Simulation summary

Calculations on SrRh$_{3}$Sn$_{2}$ (P6mm, No. 183) with DFT (PBEsol) yield a volume of 20 Å³ per atom.
With DFT (PBEsol), we obtain for IrPt (P4/mmm) a density of states within about 0.2 eV of the Fermi level of 1.409 states/eV per atom, a Drude plasma energy (mean over directions) of 8.680 eV, a Drude plasma energy (in the basal plane) of 8.463 eV, a Drude plasma energy (along c) of 9.100 eV, a resistivity times mean free path, ρλ (mean over directions) of 3.928 10⁻¹⁶ Ω m² and a resistivity times mean free path, ρλ (in the basal plane) of 4.160 10⁻¹⁶ Ω m².
With r2SCAN meta-GGA, we obtain for Cs$_{2}$Bi$_{2}$O$_{5}$ (P1, No. 1) (remark: doubtful: this method may have relaxed the cell to another structure than the given one; without LO-TO splitting) a highest zone-center phonon frequency of 610 cm⁻¹.
With HSE06 hybrid DFT, we obtain for Pd$_{5}$Pt (P4/mmm, No. 123) (remark: doubtful: it relaxed to a cell whose proportions differ from the given one's by over 8%) a density of states within about 0.2 eV of the Fermi level of 1.175 states/eV per atom.
With DFT-LDA, we obtain for Al4Se3SCl4 (P3m1) a volume of 24 Å³ per atom.
Calculations on ε-bismuth oxide (Pccn, No. 56) with MACE-MPA-0 (machine-learned potential) (remark: doubtful: it relaxed to a cell whose proportions differ from the given one's by over 8%) yield a formation energy of -1.4 eV per atom. Experimentally, Bi2O3 (P21/c) has a formation enthalpy of -577 kJ/mol (298 K).
Calculations on SrPbTe$_{2}$ (R$\bar{3}$m, No. 166) with DFT (PBEsol) (remark: without LO-TO splitting) yield a highest zone-center phonon frequency of 125 cm⁻¹.
Calculations on ZrAuMg$_{4}$ (P6/mmm, No. 191) with PET-OMAD-S (machine-learned potential) yield a lowest optical phonon at the zone centre (negative if imaginary) of -92.40 cm⁻¹.
With MACE-MPA-0 (machine-learned potential), we obtain for MgCu$_{3}$B (Pm$\bar{3}$m, No. 221) (remark: without LO-TO splitting) a highest zone-center phonon frequency of 567 cm⁻¹.
With DFT (PBEsol), we obtain for ordered Cd$_{0.75}$Zn$_{0.25}$S (R3m, No. 160) a volume of 23 Å³ per atom.
Calculations on FrRb$_{2}$Ag$_{3}$Sb$_{2}$ (R$\bar{3}$m, No. 166) with MS0 yield a hole mass (harmonic mean over directions) of 0.630 m_e.
Calculations on aluminum tantalate (Cmmm, No. 65) with WC yield a computed band gap of 1.7 eV.
Calculations on In$_{4}$Ga$_{3}$N$_{3}$As$_{4}$ (R3m, No. 160) with PET-OMAD-S (machine-learned potential) yield a volume of 20 Å³ per atom.
With DFT (PBEsol), we obtain for Pb2SSe (I41/amd) (at 2 GPa) (remark: doubtful: the gap is so narrow that the bands may be crossed or inverted) a computed band gap of 0.0 eV. In the lab, PbS0.5Se0.5 (alloy, Fm-3m) at ambient pressure shows a band gap of 0.33 eV (300 K).
With DFT (PBEsol), we obtain for MnCo$_{4}$Tl$_{2}$In (Pmmm, No. 47) a formation energy of 0.4 eV per atom.
Calculations on BaCaNi (P2$_{1}$/m, No. 11) with HISS (remark: without LO-TO splitting) yield a highest zone-center phonon frequency of 178 cm⁻¹.